Simulation summary

orthorhombic Fe9SnSi2 (space group No. 71) / LDA (remark: doubtful: it includes the strain energy of another functional's geometry) / formation energy referenced to the Fm-3m phases of Fe3Sn and Fe3Si 22.77 meV/atom
orthorhombic Ta3Ir4Cu (space group No. 47) / HISS (remark: without LO-TO splitting) / maximum zone-center phonon frequency (no LO-TO splitting) 206 1/cm
tetragonal Sn3Ge2C (space group No. 119), +2% uniaxial strain along [001], other dimensions held / OFR2 / density of states within about 0.2 eV of the Fermi energy 0.150 states/eV per atom
rhombohedral Sc3In2N5 (space group No. 166) / PBEsol / lowest zone-center optical phonon frequency (negative if imaginary) 84.04 1/cm / mean electronic dielectric constant ε∞ 9.343 / phonon thermal conductivity κph in the plane normal to c at 300 K 11.77 W/(m·K) / n∞ (orientational average) 3.057
orthorhombic IrRh3 (space group No. 65) / r²SCAN+SOC / density of states within about 0.2 eV of the Fermi energy 1.195 states/eV per atom / avg. Fermi velocity vF 5.130 10⁵ m/s
damiaoite (PtIn2) / PBEsol (remark: without LO-TO splitting) / maximum zone-center phonon frequency (no LO-TO splitting) 139 1/cm
tetragonal ScZnGa5 (space group No. 123) / HSE06 (remark: without LO-TO splitting) / maximum zone-center phonon frequency (no LO-TO splitting) 233 1/cm
tetragonal scheelite LuNbO4 / PBEsol / harmonic average of the effective mass of holes over crystal directions 1.920 m_e / highest zone-center phonon frequency of the computed cell 782.0 1/cm
tetragonal WFe2Ni (space group No. 123), at 2.5 GPa / r²SCAN / lowest zone-center optical phonon frequency (negative if imaginary) 161.1 1/cm
tetragonal NbNi (space group No. 123), on the lattice of NbPt / PBEsol / density of states within about 0.2 eV of the Fermi energy 1.012 states/eV per atom / avg. Fermi velocity vF 4.013 10⁵ m/s / largest local spin magnetic moment μ_spin 0.000 Bohr magnetons
beta-Sn, -0.5% uniaxial strain along [001] / GFN1-xTB (tight binding) / lowest zone-center optical phonon frequency (negative if imaginary) -58.06 1/cm
ilmenite NiTiO3, +4.5% uniaxial strain along [1-100] / rigid-ion Morse (force field) (remark: not the ground state; without LO-TO splitting) / maximum zone-center phonon frequency (no LO-TO splitting) 794 1/cm; vs experiment: unstrained NiTiO3 (R-3): highest zone-centre phonon 705 cm⁻¹ (powder, Raman spectroscopy)
tetragonal Rb2CdF2Cl2 (space group No. 139) / B3LYP+SOC / calculated lowest direct bandgap 5.532 eV
tetragonal CaPb2SnTe4 (space group No. 123), on the lattice of SrPb2SnTe4 / optB88-vdW / calculated lowest direct bandgap 0.934 eV
RuAgO3 (space group Pmmm) / MACE-MPA-0 (machine-learned potential) / atomic volume 12 Å^3/atom
monoclinic SnSiGe2S4Se4 (space group No. 12) / r²SCAN+D3(BJ) (remark: doubtful: so small a gap may close between the k-points) / calculated energy gap 0.1 eV
hexagonal Zr2Zn2GaAl (space group No. 187) / PET-OMAD-S (machine-learned potential) / atomic volume 17 Å^3/atom
trigonal ZrSSe (space group No. 164) / r²SCAN+D3(BJ) / enthalpy of formation -1.7 eV/atom
Ba2SrO3 (space group Immm), -1.5% uniaxial strain along [010] / DD-r²SCANH / calculated energy gap 4.5 eV
orthorhombic RbAgO2 (space group No. 63) / r²SCAN / mean electronic dielectric constant ε∞ 3.788 / n∞ (orientational average) 1.946
tetragonal ZrTi2Ag (space group No. 123) / PBEsol / resistivity ρ at 300 K 39 μΩ·cm
wurtzite-stannite CdCu2SiS4, on the lattice of MnCu2SiS4 / r²SCAN+rVV10 / calculated lowest direct bandgap 1.531 eV; vs experiment: unstrained CdCu2SiS4 (orthorhombic, Pmn21): band gap 2.45 eV
Ni4GaGe3 (space group Im-3m) / mBEEF / enthalpy of formation -0.2 eV/atom
orthorhombic Zn2CdHgS3Se (space group No. 38) / Stillinger-Weber (force field) (remark: without LO-TO splitting) / maximum zone-center phonon frequency (no LO-TO splitting) 431 1/cm
H4SnP2F2 (space group C2/m), -3% biaxial strain in the (001) plane, other dimensions held / LDA / strain energy per atom 9.279 meV/atom / average in-plane normal stress (+ tensile, − compressive) -3.772 GPa
Heusler TiCo2Al, +1% uniaxial strain along [110] / PBEsol / magnetic moment per atom 0.2 μB per atom; vs experiment: unstrained TiCo2Al (Fm-3m): saturation moment per atom 0.1875 μB (5 K, SQUID magnetometry)
rhombohedral LiThNTe (space group No. 166) / optPBE-vdW / conduction-band effective mass 0.48 m_e
trigonal TaV4CN4 (space group No. 156) / SevenNet-0 (machine-learned potential) / C44 59.35 GPa / Poisson's ratio (Voigt–Reuss–Hill average) 0.353 / speed of sound (longitudinal, polycrystalline) 7.400 km s⁻¹ / polycrystalline transverse sound velocity 3.528 km s⁻¹ / θD from elastic constants 560.6 K
ZnMnF6 (space group R-3) / r²SCAN / ρ 4.164 g/cm3 / ⟨dNN⟩ 1.836 Å / lattice parameter along the a axis 4.938 Å / cell length c 13.27 Å / mean distance between the manganese site and the 6 closest atoms 1.810 Å; vs experiment: c = 13.29 Å (LiSbF6 type)
trigonal ZnAl2SnO6 (space group No. 164), +0.8% biaxial strain in the (0001) plane / r²SCAN+D3(BJ) / lattice parameter along the a axis 3.113 Å / cell length c 13.26 Å / ρ 4.984 g/cm3 / ⟨dNN⟩ 1.885 Å / distance from zinc to the closest atom in its first coordination shell 2.112 Å / longest Zn bond length in the first coordination shell 2.112 Å
orthorhombic K2MgBrClI2 (space group No. 71) / LDA / atomic volume 31 Å^3/atom
cubic Ca6ZrSe2S6 (space group No. 225) / r²SCAN / calculated lowest direct bandgap 2.458 eV